At the r²SCAN level, Ga1 In2 Zr1 in No. 139 (at 0.5 GPa) shows a density of states within about 0.2 eV of the Fermi energy of 0.276 states/eV per atom and an average v_F of 7.943 10⁵ m/s. According to PET-OMat-S (machine-learned potential), Zr8MgAl in P4/m (remark: without LO-TO splitting) has a highest optical phonon frequency at Γ of 264 cm⁻¹. According to PBEsol, Be3 Hg1 S2 Se2 in No. 25 (+1.6% biaxial strain in the (001) plane, other dimensions held) has a calculated smallest direct gap of 1.462 eV. At the PBEsol level, N1 Sc1 Sn1 Zr1 in No. 187 (on the lattice of ScTiSnN) shows a phonon-limited in-plane resistivity ρ_ab at 300 K of 11.68 μΩ-cm, an e-ph resistivity at 300 K (I ∥ c) of 92.90 μΩ-cm, an electron-phonon coupling parameter of 0.246 and an electron mean free path (EMFP) at 300 K of 12.13 nm. At the revTPSS level, Zn2ZrO4 in C2/m (remark: doubtful: it includes the strain energy of another functional's geometry) shows an E_form of -2.19 eV/atom. According to PBEsol, Zn1 Zr3 in No. 194 has an E_form of -0.11 eV/atom. At the r2SCAN+SOC level, Ag2 Cu1 Si1 Te4 in No. 121 (remark: doubtful: it includes the strain energy of another functional's geometry) shows an E_form of -0.09 eV/atom. At the LDA level, Al1 N5 Sb4 in No. 119 shows a density of states within about 0.2 eV of the Fermi energy of 0.280 states/eV per atom. At the SevenNet-l3i5 (machine-learned potential) level, Y2BiO2 in I4/mmm (+2.4% biaxial strain in the (100) plane, other dimensions held) shows a frequency of the lowest Γ-point optical mode (negative values denote imaginary frequencies) of 48.53 cm⁻¹. According to rVV10, HfTiSe2Te2 in P-3m1 has a density of states within about 0.2 eV of the Fermi energy of 0.518 states/eV per atom. At the r2SCAN0 level, Hg1 S3 Se1 Zn3 in No. 38 shows a calculated bandgap energy of 2.96 eV. Measurements on unstrained HfO2 (monoclinic, P21/c) find a smallest direct gap of 5.61 eV (powder, 300 K, diffuse reflectance). At the r²SCAN level, HfO2 in C2/m (on the lattice of TiO2) shows a calculated smallest direct gap of 5.319 eV. At the HSE06 level, NbWAu8 in Cmmm shows a volume of 17.2 Å^3/atom. According to HISS, Ge2 Nb1 Si2 W1 in No. 12 has a density of states within about 0.2 eV of the Fermi energy of 0.211 states/eV per atom. At the TASK level, Al1 In1 N3 Sc1 in No. 156 shows a m_e* of 0.61 m_e. According to MACE-MPA-0 (machine-learned potential), Hf1 Ru3 Zr2 in No. 123 (-4.5% uniaxial strain along [001]) (remark: without LO-TO splitting) has a highest optical phonon frequency at Γ of 258 cm⁻¹. According to PBEsol, Ca4PTe2Cl in I4/mmm (remark: without LO-TO splitting) has a highest optical phonon frequency at Γ of 297 cm⁻¹. At the PET-OMat-S (machine-learned potential) level, Ge1 Ir1 Pd1 Si1 in No. 99 shows an E_form of -0.28 eV/atom. According to HSEsol, CrB-type ScSi (at 5 GPa) (remark: without LO-TO splitting) has a highest optical phonon frequency at Γ of 436 cm⁻¹. Experimentally, unstrained SiO2 (P42/mnm) has an optical gap of 8.75 eV (single crystal, 290 K, optical absorption threshold). According to evGW@r2SCAN, beta-cristobalite SiO₂ in No. 122 (+1.5% biaxial strain in the (110) plane) has a calculated smallest direct gap of 10.02 eV. According to HSE06, Cd1 P1 Rb1 in No. 129 has a calculated smallest direct gap of 1.156 eV. According to TASK, Na1 Rb1 Te1 in No. 129 has a m_e* of 0.31 m_e. According to mBJ, scheelite-type BaWO₄ in No. 88 has a calculated bandgap energy of 5.61 eV. At the PBEsol level, Ir2 Mo1 Zn1 in No. 123 shows an E_form of -0.30 eV/atom.